compound; symmetry; system; theory; result; experiment
C15 CaPd2; -; at 4.5 GPa; PBE; lowest optical phonon at the zone centre (negative if imaginary) 65.26 cm⁻¹; -
hexagonal SiGe3; P-6m2, no. 187; +1% uniaxial strain along [1-100]; PBEsol; lowest optical phonon at the zone centre (negative if imaginary) 48.73 cm⁻¹; -
tetragonal MoNbRu2; P4/mmm, no. 123; -; PET-MAD-S 1.6 (machine-learned potential); lowest optical phonon at the zone centre (negative if imaginary) 89.21 cm⁻¹; -
B5NP2As2; R3m; -; PET-OMAD-S (machine-learned potential); lowest optical phonon at the zone centre (negative if imaginary) 95.21 cm⁻¹; -
orthorhombic Hf2SiGe; Pmmm, no. 47; -; PET-OMAD-S (machine-learned potential); lowest optical phonon at the zone centre (negative if imaginary) 82.75 cm⁻¹; -
orthorhombic GeZr2O6; C222, no. 21; -; rigid-ion Morse (force field); lowest optical phonon at the zone centre (negative if imaginary) 20.79 cm⁻¹; -
trigonal Li2HgGa2As; P3m1, no. 156; -; PET-OMAD-S (machine-learned potential); lowest optical phonon at the zone centre (negative if imaginary) 56.80 cm⁻¹; -
orthorhombic Ga3PAs2; Imm2, no. 44; on the lattice of Ga3PSb2; PBE; lowest optical phonon at the zone centre (negative if imaginary) 80.11 cm⁻¹; -
wurtzite CdSe; P63mc; -; PET-OMat-S (machine-learned potential); lowest optical phonon at the zone centre (negative if imaginary) 37.09 cm⁻¹; -
CsO3Cl; R3m; -0.75% biaxial strain in the (11-20) plane; PBE; "lowest optical phonon at the zone centre (negative if imaginary) 57.95 cm⁻¹; mean electronic relative permittivity 2.391; long-wavelength refractive index (mean over directions) 1.546"; unstrained CsO3Cl (R3m): refractive index = 1.587 (powder, at 589 nm, in the basal plane, grain immersion in white light)
trigonal Zn3S2Te; P3m1, no. 156; -; Stillinger-Weber (force field); lowest optical phonon at the zone centre (negative if imaginary) 68.44 cm⁻¹; -
trigonal TaSiC2; P3m1, no. 156; -; PET-MAD-S 1.6 (machine-learned potential); lowest optical phonon at the zone centre (negative if imaginary) 181.0 cm⁻¹; -
hcp Ti; -; -; PBEsol; lowest optical phonon at the zone centre (negative if imaginary) 128.2 cm⁻¹; -
trigonal GaAl2; P-3m1, no. 164; +2.4% biaxial strain in the (0001) plane, other dimensions held; PBEsol; lowest optical phonon at the zone centre (negative if imaginary) 64.73 cm⁻¹; -
tetragonal Li2ClF; P4/mmm, no. 123; +3% uniaxial strain along [100]; revTPSS; lowest optical phonon at the zone centre (negative if imaginary) -254.4 cm⁻¹; -
WMoN2; P63/mmc; +1.5% biaxial strain in the (0001) plane; PET-OMat-S (machine-learned potential); lowest optical phonon at the zone centre (negative if imaginary) 74.21 cm⁻¹; -
rock-salt TiN; Fm-3m; -2% uniaxial strain along [001]; PW91; lowest optical phonon at the zone centre (negative if imaginary) 494.3 cm⁻¹; -
orthorhombic InB3N3P; Pmm2, no. 25; -; PET-OMat-S+D3(BJ) (machine-learned potential); lowest optical phonon at the zone centre (negative if imaginary) -150.2 cm⁻¹; -
β-Sn3N4; -; -; PET-MAD-S 1.6 (machine-learned potential); lowest optical phonon at the zone centre (negative if imaginary) 41.86 cm⁻¹; -
orthorhombic Mg4HgTe5; Imm2, no. 44; -; PET-MAD-S 1.6+D3(BJ) (machine-learned potential); lowest optical phonon at the zone centre (negative if imaginary) 23.18 cm⁻¹; -
AsSbI6; -; 2D sheet; PBEsol; lowest optical phonon at the zone centre (negative if imaginary) 28.35 cm⁻¹; -
trigonal TaSi5C6; P3m1, no. 156; -; PBE; lowest optical phonon at the zone centre (negative if imaginary) 29.34 cm⁻¹; -
α-BeCl2; Ibam; -; LDA; lowest optical phonon at the zone centre (negative if imaginary) 79.39 cm⁻¹; -
tetragonal SrPbTi2O6; I-42m, no. 121; -; MACE-MPA-0 (machine-learned potential); lowest optical phonon at the zone centre (negative if imaginary) -154.4 cm⁻¹; -